Computed values

Calculations on monoclinic NiZrS2 (C2/m, monoclinic) with HSE06 yield a computed lowest direct bandgap of 0.80 eV.
With HSEsol, we obtain for orthorhombic MgCuAs (Pnma, orthorhombic) an E_f of -0.49 eV/atom.
With r²SCAN+rVV10, we obtain for elpasolite Cs2NaScBr6 (Fm-3m, cubic) a volume of 33.0 Å³ per atom.
With r²SCAN+rVV10, we obtain for PtAuAl3 (P3m1) a volume of 16.5 Å³ per atom.
Calculations on Cu2Sb-type MnZnSb with r²SCAN+rVV10 yield a crystal density of 7.36 g/cc, a formation energy with respect to competing phases of 38 meV atom⁻¹, a crystal binding energy relative to isolated atoms of 2.77 eV/atom and a density of states at the Fermi energy of 0.44 per eV per atom. When MnZnSb (P4/nmm) is measured, the density is 7.11 g/cm³ (ZrSiSe type, refined occupancies Mn 0.889, Zn 0.942, X-ray diffraction).
Calculations on hexagonal Gd3Mn3Cl (P-6m2, hexagonal) with PBE yield a computed energy gap of 0.00 eV.
With r²SCAN+rVV10, we obtain for LuAuSe2 (Pnma) a volume of 24.7 Å³ per atom.
With LDA, we obtain for orthorhombic BeB2C2 (Pmmn, orthorhombic) (compare: mixture) a volume in the local-density approximation of 7.51 Å³ per atom and an E_form calculated within the LDA of -0.111 eV/atom.
With PBE, we obtain for cubic LiLa4B3N6 (Im-3m, cubic) a net spin moment of 0.00 μB per atom.
Calculations on Tl3W2Br9 (P-3m1) with r²SCAN+rVV10 yield a volume of 29.9 Å³ per atom.
With r2SCAN, we obtain for cubic YNiPdIn (F-43m, cubic) a crystal density of 8.44 g/cc, a crystal binding energy relative to isolated atoms of 4.41 eV/atom and a density of states at the Fermi energy of 0.55 per eV per atom.
Calculations on cubic TaPtIn (F-43m, cubic) with HSE06 yield a computed energy gap of 1.48 eV.
With r²SCAN+D4, we obtain for monoclinic arsenic(II) sulfide (As4S4) (C2/c, monoclinic) a volume of 25.4 Å³ per atom. Measurements on it find a volume of 25.08 Å³/atom (diffraction).
With r2SCAN, we obtain for Eu2BS3Br (Ama2) a crystal density of 4.16 g/cc, a formation energy with respect to competing phases of 96 meV atom⁻¹ and a crystal binding energy relative to isolated atoms of 4.61 eV/atom.
Calculations on (H3O)2NaAl3F12 (R-3m) (gap: G0W0) with the Bethe-Salpeter equation (on r²SCAN's bands, from G0W0's gap) yield a computed E_opt (lowest bright exciton, QP gap from G0W0) of 11.04 eV.
With r²SCAN+U, we obtain for monoclinic NiFe2TiO6 (Pc, monoclinic) a computed lowest direct bandgap of 2.31 eV.
With r²SCAN+rVV10, we obtain for orthorhombic manganese chromate (MnCrO4) (Cmmm, orthorhombic) a volume of 9.2 Å³ per atom. Measurements on MnCrO4 (Cmcm) find a volume of 12.84 Å³/atom (298 K, diffraction).
With r2SCAN, we obtain for cubic CaSn3 (Pm-3m, cubic) a crystal density of 6.18 g/cc, a formation energy with respect to competing phases of 53 meV atom⁻¹, a crystal binding energy relative to isolated atoms of 3.32 eV/atom and a density of states at the Fermi energy of 0.24 per eV per atom. Experiment gives it a density of 6.01 g/cm³ (273 K).
Calculations on monoclinic La2CrVO6 (P2_1/c, monoclinic) with r²SCAN+U yield a max. atomic moment of 2.37 μ_B, a μ_0M of 0.00 T and an energy of the lowest non-ferromagnetic order relative to the ferromagnetic state of -44 meV per magnetic atom.
Calculations on cubic GdURu6C2 (Fm-3m, cubic) with r2SCAN yield a volume of 14.2 Å³ per atom.
Calculations on orthorhombic Zn2NI (Pnma, orthorhombic) with r2SCAN yield a volume of 19.8 Å³ per atom.
Calculations on MgSiSe3 (I-42d) with r²SCAN+rVV10 yield a volume of 25.9 Å³ per atom.
Calculations on Hg2As2PBr (C2/c) with DD-RSH-CAM with spin-orbit coupling yield a computed energy gap of 1.47 eV.
Calculations on tetragonal CuMnSI (P4/nmm, tetragonal) with PBE yield a max. atomic moment of 3.47 μ_B, a μ_0M of 0.00 T and an energy of the lowest non-ferromagnetic order relative to the ferromagnetic state of -546 meV per magnetic atom.
Calculations on Ni4Se5 (C2221) with r2SCAN yield a crystal density of 6.88 g/cc, a formation energy with respect to competing phases of 70 meV atom⁻¹, a crystal binding energy relative to isolated atoms of 3.77 eV/atom and a density of states at the Fermi energy of 0.47 per eV per atom. Experiment gives NiSe1.25 (alloy, monoclinic, distorted NiAs type, C2/m) a density of 7.027 g/cm³ (293 K, X-ray density).
With r²SCAN+rVV10, we obtain for orthorhombic strontium metasilicate (SrSiO3) (Pbcm, orthorhombic) a shear modulus of 30.9 GPa and a Young's modulus (Y) of 82.9 GPa.
Calculations on tetragonal LuZr5Ga4 (P4/m, tetragonal) with r2SCAN yield a max. atomic moment of 0.14 μ_B, a μ_0M of 0.04 T, an absolute DOS spin polarization at E_F of 3 % and an energy of the lowest non-ferromagnetic order relative to the ferromagnetic state of 2 meV per magnetic atom.
Calculations on rhombohedral GaAlP2 (R3m, rhombohedral) with r2SCAN yield a net spin moment of 0.00 μB per atom.
Calculations on monoclinic Ba2(OH)4·3H2O (Pm, monoclinic) with r²SCAN+rVV10 yield a volume of 9.8 Å³ per atom.
With r2SCAN, we obtain for tetragonal CsMn2N2 (I4/mmm, tetragonal) a formation energy with respect to competing phases of 19 meV atom⁻¹ and a density of states at the Fermi energy of 0.90 per eV per atom.
With r2SCAN, we obtain for Cu3Au-type Pt3Sn a crystal density of 17.92 g/cc, a formation energy with respect to competing phases of -48 meV atom⁻¹, a crystal binding energy relative to isolated atoms of 5.47 eV/atom and a density of states at the Fermi energy of 0.30 per eV per atom.
Calculations on rhombohedral Tl4Ba3O5 (R-3m, rhombohedral) with r²SCAN+rVV10 yield a volume of 21.8 Å³ per atom.